Computed values

Within DFT (r2SCAN), rocksalt scandium bismuthide [Fm-3m] is found to have an intrinsic resistivity at 300 K of 19.6 uOhm cm.
Within DFT (PBEsol), CuAu-type BiNa is found to have an intrinsic resistivity at 300 K of 24.5 uOhm cm.
Within DFT (r2SCAN), Y2AsTe [P63/mmc] is found to have an intrinsic resistivity at 300 K of 27.6 uOhm cm.
PdLi2Si [F-43m] was studied in DFT (r2SCAN), where its intrinsic resistivity at 300 K equals 9.3 uOhm cm.
Within DFT (PBEsol), La2AsI2 [P-3m1] is found to have an intrinsic resistivity at 300 K of 43.5 uOhm cm.
Within DFT (PBEsol), 1T-tantalum carbosulfide is found to have an intrinsic resistivity at 300 K of 45.1 uOhm cm.
rocksalt thorium monocarbide was studied in DFT (PBEsol), where its intrinsic resistivity at 300 K equals 34.2 uOhm cm. As measured, it has a resistivity of 25 μΩ cm (NaCl type, 298 K).
Within DFT (PBEsol), CuRh2Co2B2 [Cmmm] is found to have an intrinsic resistivity at 300 K of 23.5 uOhm cm.
antiperovskite La3AlN [Pm-3m] was studied in DFT (r2SCAN), where its intrinsic resistivity at 300 K equals 40.9 uOhm cm.
Within DFT (PBEsol), Be2Li4GeSi [P-6m2] is found to have an intrinsic resistivity at 300 K of 22.5 uOhm cm.
InCuPd2 [I4/mmm] was studied in DFT (r2SCAN), where its intrinsic resistivity at 300 K equals 3.6 uOhm cm.
Within DFT (PBEsol), rocksalt yttrium monoselenide [Fm-3m] is found to have an intrinsic resistivity at 300 K of 28.3 uOhm cm.
Within DFT (r2SCAN), Ga2Hf [Imma] is found to have an intrinsic resistivity at 300 K of 23.0 uOhm cm.
Pd4SrBa [F-43m] was studied in DFT (r2SCAN), where its intrinsic resistivity at 300 K equals 26.9 uOhm cm.
SrPdAg4 [P-6m2] was studied in DFT (r2SCAN), where its intrinsic resistivity at 300 K equals 6.9 uOhm cm.
Within DFT (r2SCAN), Al4NiCa [Cmcm] is found to have an intrinsic resistivity at 300 K of 12.8 uOhm cm.
Y2Zn3Sn [P3m1] was studied in DFT (PBEsol), where its intrinsic resistivity at 300 K equals 24.2 uOhm cm.
Within DFT (r2SCAN), Pt5MgP [P4/mmm] is found to have an intrinsic resistivity at 300 K of 14.8 uOhm cm.
Al2CuHo [Cmcm] was studied in DFT (r2SCAN), where its intrinsic resistivity at 300 K equals 31.3 uOhm cm.
Th2SbTe [Fm-3m] was studied in DFT (r2SCAN), where its intrinsic resistivity at 300 K equals 22.9 uOhm cm.
Pt2OsLi [P-6m2] was studied in DFT (PBEsol), where its intrinsic resistivity at 300 K equals 10.3 uOhm cm.
Within DFT (r2SCAN), Ir2RaSi2 [I4/mmm] is found to have an intrinsic resistivity at 300 K of 21.8 uOhm cm.
Within DFT (PBEsol), RhReHf2 [Fm-3m] is found to have an intrinsic resistivity at 300 K of 8.9 uOhm cm.
Within DFT (PBEsol), palladium monotelluride [R-3m] is found to have an intrinsic resistivity at 300 K of 19.3 uOhm cm. In experiments on PdTe (NiAs-type hexagonal, P63/mmc), the resistivity is 61.7 μΩ cm (single crystal, 300 K, four-probe resistivity).
Within DFT (r2SCAN), half-Heusler CuMgSb is found to have an intrinsic resistivity at 300 K of 25.9 uOhm cm.
Within DFT (PBEsol), Th2YbLa2 [R-3m] is found to have an intrinsic resistivity at 300 K of 50.0 uOhm cm.
Within DFT (r2SCAN), AlNi2Si [P63/mmc] is found to have an intrinsic resistivity at 300 K of 5.8 uOhm cm.
Cu2YSi2 [I4/mmm] was studied in DFT (r2SCAN), where its intrinsic resistivity at 300 K equals 9.7 uOhm cm.
Within DFT (PBEsol), AgMg2Li [Fm-3m] is found to have an intrinsic resistivity at 300 K of 4.8 uOhm cm.
Within DFT (PBEsol), Au3Li [I4/mmm] is found to have an intrinsic resistivity at 300 K of 5.0 uOhm cm.
beta-ditantalum hydride was studied in DFT (r2SCAN), where its intrinsic resistivity at 300 K equals 11.9 uOhm cm.
rocksalt lanthanum monosulfide was studied in DFT (r2SCAN), where its intrinsic resistivity at 300 K equals 17.2 uOhm cm. Experimentally, it has a resistivity of 30 μΩ cm (NaCl type).